Simulation summary

DFT (LDA) gives tetragonal dimanganese phosphide (space group #129) (remark: not the ground state; doubtful: it includes the strain energy of another functional's geometry) an E_form of -0.38 eV atom⁻¹.

DFT-PBEsol predicts that tetragonal Ca3AsBrCl2 (space group #123) (lattice parameters set to Ca3SbBrCl2 values) has a static dielectric constant of 17.3.

DFT-r2SCAN gives tetragonal LaBaO (space group #129) an E_form of -1.99 eV atom⁻¹.

DFT-PBEsol predicts that trigonal Co2Si3 (space group #164) has a density of electronic states g(E) within roughly 0.2 eV on either side of the Fermi level of 0.305 states/eV per atom, a direction-averaged ωp of 3.085 eV, a free-carrier plasma energy in the ab plane of 3.143 eV, a free-carrier plasma energy in the c direction of 2.965 eV, an orientation-averaged ρλ product of 22.26 10⁻¹⁶ Ω m² and a ρλ perpendicular to the c-axis of 22.75 10⁻¹⁶ Ω m².

B1WC predicts that orthorhombic Al2GaScN4 (space group #65) (-0.75% uniaxial strain parallel to [100]) has a calculated minimum direct energy gap of 3.522 eV.

DFT-PBEsol gives α-VSr2O4 (+2.4% (100) biaxial strain) a volume per atom of 13.3 Å3/atom. Measurements on unstrained VSr2O4 (I4/mmm) find a volume of 13.22 Å³/atom (diffraction).

DFT-PBEsol predicts that tetragonal Na2RbTeH (space group #123) has an elastic Debye temperature θD of 216.2 K.

SevenNet-l3i5 (machine-learned potential) gives Cd3Be2SSe4 (space group R3m) an elastic stiffness coefficient c44 of 12.77 GPa, a VRH Poisson's ratio of 0.359, an aggregate compressional wave velocity VP of 3.747 km s⁻¹, an isotropic aggregate VS of 1.756 km s⁻¹ and an elastic Debye temperature θD of 203.9 K.

DFT-PBEsol gives HfTeH2 (space group R3m) an E_form of -0.60 eV atom⁻¹.

DFT-PBEsol gives rutile tin(IV) oxide (space group #136) (+3.6% (110) biaxial strain) (remark: without LO-TO splitting) a maximum zone-center phonon frequency (no LO-TO splitting) of 691 cm⁻¹. When unstrained SnO2 (rutile, P42/mnm) is measured, the highest zone-centre phonon is 779.2 cm⁻¹ (powder, Raman).

MGGAC gives monoclinic NbPb2YO6 (space group #12) a mh* (harmonic average over directions) of 0.746 m₀.

PET-OMat-S (machine-learned potential) predicts that tetragonal ZnPrLaCa (space group #139) has a volume per atom of 33.2 Å3/atom.

PET-OMat-S (machine-learned potential) predicts that AlPO4 (space group P21) (+1.2% biaxial strain in the (001) plane) has a softest optical mode frequency at q = 0 (negative if unstable) of 35.66 cm⁻¹.

DFT-HSE06 gives tetragonal AuRu2Sc3 (space group #123) a density of electronic states g(E) within roughly 0.4 eV on either side of the Fermi level of 0.325 states/eV per atom.

rVV10 gives triclinic NbSe2Br2 (space group #2) an E_form of -0.90 eV atom⁻¹.

DFT-PBEsol predicts that cubic beryllium monosulfide (space group #225) has an E_form of -0.62 eV atom⁻¹. When BeS (sphalerite, F-43m) is measured, the formation enthalpy is -56.1 kcal/mol (powder).

DFT-HSE06 gives monoclinic RuTi2Si2 (space group #12) a density of electronic states g(E) within roughly 0.4 eV on either side of the Fermi level of 0.501 states/eV per atom and a highest Γ-point phonon frequency of the simulation cell of 517.0 cm⁻¹.

rev-vdW-DF2 gives rhombohedral WSTe (space group #160) (external pressure of 2 GPa) (remark: without LO-TO splitting) a maximum zone-center phonon frequency (no LO-TO splitting) of 390 cm⁻¹.

WC predicts that tetragonal K4H3F (space group #139) (external pressure of 6 GPa) has a volume per atom of 16.7 Å3/atom.

DFT-r2SCAN gives trigonal V2Nb4CN5 (space group #156) a unit-cell edge length a of 2.932 angstrom, a unit cell dimension c of 16.22 angstrom, a density ρ of 7.639 g/cm^3 and a mean nearest-neighbour distance of 2.142 angstrom.

DFT-r2SCAN predicts that CrB-type nickel monoboride has a unit-cell edge length a of 2.920 angstrom, a lattice parameter b of 7.307 angstrom, a unit cell dimension c of 2.962 angstrom, a density ρ of 7.306 g/cm^3, a mean nearest-neighbour distance of 1.934 angstrom and a shortest B–X distance (X in the first shell) of 1.783 angstrom. Experiment gives NiB (Cmcm) a = 2.925, b = 7.396, c = 2.966 Å (diffraction, on the paper's own axes) and a density of 7.13 g/cm³ (CrB type).

DFT-PBEsol predicts that tetragonal Si3GeSn2 (space group #119) (remark: doubtful: the gap is so narrow that the bands may be inverted) has a mh* (harmonic average over directions) of 0.082 m₀.

MACE-MPA-0 (machine-learned potential) gives tetragonal GaIr2Nb (space group #139) an elastic stiffness coefficient c44 of 89.03 GPa, a VRH Poisson's ratio of 0.325, an aggregate compressional wave velocity VP of 5.022 km s⁻¹, an isotropic aggregate VS of 2.560 km s⁻¹ and an elastic Debye temperature θD of 344.4 K.

DFT-r2SCAN predicts that tetragonal GaCuNi2 (space group #123) (remark: without LO-TO splitting) has a maximum zone-center phonon frequency (no LO-TO splitting) of 277 cm⁻¹.